TiO2 (Fd-3m), +3% biaxial strain in the (001) plane, other dimensions held by PET-OMAD-S+D3(BJ) (machine-learned potential) => energy relative to the unstrained cell 24.74 meV/atom, mean in-plane stress, positive in tension 5.215 GPa
ordered MoS$_{1.5}$Se$_{0.5}$, freestanding sheet, uniaxial Δa/a$_{0}$ = +1.5%, with a the shortest lattice vector by DFT-PBEsol => mean electron effective mass 0.48 m_e
Se$_{4}$SnZr (Imma, orthorhombic), (100)-plane biaxial strain: -1% by DFT-PBEsol => density of states within about 0.4 eV of the Fermi level 0.282 states/eV per atom
C$_{2}$Ge$_{5}$Pb (P3m1, trigonal), at a pressure of 1 GPa by DFT-r2SCAN => density of states within about 0.4 eV of the Fermi level 0.169 states/eV per atom
GaSiV$_{6}$ (Pm$\bar{3}$, cubic), (001)-plane biaxial strain: +3% by vdW-DF-cx => density of states within about 0.2 eV of the Fermi level 1.499 states/eV per atom, largest spin moment on one atom 0.002 μB
Cu$_{2}$GaO$_{4}$Sc (P312, trigonal) by DFT-PBEsol => volume 12 Å³/atom
Bi$_{2}$CaMg$_{2}$ (P$\bar{3}$m1, trigonal) by DFT (LDA) => hole mass (harmonic mean over directions) 0.110 m_e; vs measured: hole mass = 0.46 m_e (single crystal, density-of-states mass from room-temperature Seebeck and Hall data)
GeMgO$_{6}$Sn$_{4}$ (P4mm, tetragonal) by rev-vdW-DF2 => lattice constant a 3.843 Å, lattice constant c 13.75 Å, density 5.461 g/cm³, mean distance to the nearest neighbour 2.149 Å, shortest distance from O to its first shell of neighbours 1.977 Å, longest distance from O to its first shell of neighbours 2.260 Å
Pr2MnN2Cl2 (I4/mmm) by DFT-PBEsol => volume 16 Å³/atom
Hf$_{2}$YZr (Pmm2, orthorhombic) by DFT-r2SCAN => volume 25 Å³/atom
H$_{6}$LiSrTi (F$\bar{4}$3m, cubic), -3% axial strain in the [111] direction by AM05 => net magnetic moment 0.1 μB/atom
C$_{2}$Si$_{3}$ (Imm2, orthorhombic) by rev-vdW-DF2 => volume 12 Å³/atom
O$_{9}$Ru$_{2}$SnSr$_{3}$ (P4/mmm, tetragonal) by DFT-PBE => theoretical band gap 0.0 eV
O$_{6}$Ru$_{2}$SrTi (P4/mmm, tetragonal) by DFT (LDA) => net magnetic moment 0.1 μB/atom
BiMnPt (P4$_{2}$/mmc, tetragonal) by DFT-r2SCAN => density 11.41 g/cm³, mean distance to the nearest neighbour 2.792 Å, lattice constant a 4.449 Å, lattice constant c 6.752 Å, mean distance from the Bi site to its 10 nearest neighbours 3.051 Å
CaCu5-type lanthanum pentanickel (P6/mmm, hexagonal) by DFT-PBEsol (remark: doubtful: the average over energy may be far from the value at the Fermi level itself, and can even change the other way) => density of states within about 0.2 eV of the Fermi level 1.065 states/eV per atom
Co$_{3}$Ni$_{2}$Pd (P3m1, trigonal) by DFT-PBE => volume 12 Å³/atom
MnZnTiO4 (Imma), +1.5% uniaxial strain along [001] by SevenNet-0 (machine-learned potential) => energy relative to the unstrained cell 0.901 meV/atom, uniaxial stress, positive in tension 1.690 GPa
Ge$_{2}$HfSi$_{6}$Ti$_{3}$ (P2, monoclinic) by DFT-PBE => formation energy -0.5 eV/atom
O$_{8}$RuV$_{3}$ (Cmmm, orthorhombic) by PET-OMat-S (machine-learned potential) (remark: doubtful: it relaxed to a cell whose proportions differ from the given one's by over 8%) => shear modulus (Hill average) 103.9 GPa, Young's modulus (Hill average) 270.0 GPa, Poisson's ratio (Hill average) 0.299, longitudinal speed of sound in a polycrystal 8.466 km/s, transverse speed of sound in a polycrystal 4.530 km/s, elastic Debye temperature 689.3 K
O$_{5}$SbTa (Pmc2$_{1}$, orthorhombic) by DFT-PBEsol => bulk modulus 163 GPa
SnSiO4 (F-43m) by DFT (LDA) => theoretical smallest direct gap 3.227 eV
BrCl$_{2}$Cu$_{3}$ (I4/mmm, tetragonal) by DFT-PBEsol => lowest optical phonon at the zone centre (negative if imaginary) -50.59 cm⁻¹, mean electronic relative permittivity 7.694, long-wavelength refractive index (mean over directions) 2.774
AgAl$_{2}$Ti (P4/mmm, tetragonal) by DFT-PBEsol => density of states within about 0.2 eV of the Fermi level 0.483 states/eV per atom, mean Fermi velocity 4.567 10⁵ m/s, Drude plasma energy (mean over directions) 4.391 eV, Drude plasma energy (in the basal plane) 3.996 eV, Drude plasma energy (along c) 5.089 eV, resistivity times mean free path, ρλ (mean over directions) 14.02 10⁻¹⁶ Ω m²
LaYAl2O6 (I-42m), -1.6% uniaxial strain along [100] by DFT-PBEsol => lattice constant c 7.585 Å, density 6.057 g/cm³, mean distance to the nearest neighbour 1.989 Å, shortest distance from Y to its first shell of neighbours 2.326 Å, longest distance from Y to its first shell of neighbours 2.637 Å, mean transverse strain 0.373 %
MnNa$_{2}$O$_{4}$Zn (P$\bar{6}$m2, hexagonal) by SevenNet-l3i5 (machine-learned potential) => shear modulus (Hill average) 22.40 GPa, Young's modulus (Hill average) 59.74 GPa, elastic constant C11 92.96 GPa, elastic constant C12 64.25 GPa, elastic constant C13 39.58 GPa, elastic constant C33 76.80 GPa
ordered In$_{0.2}$Ga$_{0.8}$Sb (R3m, rhombohedral) by PET-OMAD-S (machine-learned potential) => formation energy -0.1 eV/atom
Co$_{2}$Ir (I4/mmm, tetragonal), at a pressure of 2.5 GPa by DFT-PBEsol => net magnetic moment 0.0 μB/atom
Ba$_{2}$BiNbO$_{6}$ (P4/mmm, tetragonal), at a pressure of 4 GPa by DFT-PBE => density of states within about 0.2 eV of the Fermi level 0.132 states/eV per atom
antifluorite copper(I) selenide (Fm$\bar{3}$m, cubic) by DFT-PBE => volume 17 Å³/atom; vs measured: Cu2Se (F-43m): volume = 16.60 Å³/atom (diffraction)
YScInN3 (P3m1) by r²SCAN+rVV10 (remark: doubtful) => hole mass (harmonic mean over directions) 0.433 m_e
indium monotelluride (P6$_{3}$/mmc, hexagonal) by GW (G0W0@PBE) (remark: doubtful: the step to a band edge, which was taken from another method's bands, may not hold here) => theoretical smallest direct gap 0.844 eV; vs measured: InTe (P63/mmc): band gap = 2.1 eV (film, 1 layer, scanning tunnelling spectroscopy)